DFT results

When tetragonal BaYCuCoO5 [P4mm, No. 99] (+1% uniaxial strain along [100]) is calculated with DFT (PBEsol) (remark: doubtful), the magnetic moment is 0.02 μB per atom. When Fe0.6Ni0.4 (alloy, Fm-3m) is measured, the saturation moment per atom is 1.8 μB (experimental value quoted from Swartzendruber et al.). When Fe3Ni2 [C2/m] is calculated with DFT (r2SCAN), the magnetic moment is 1.92 μB per atom.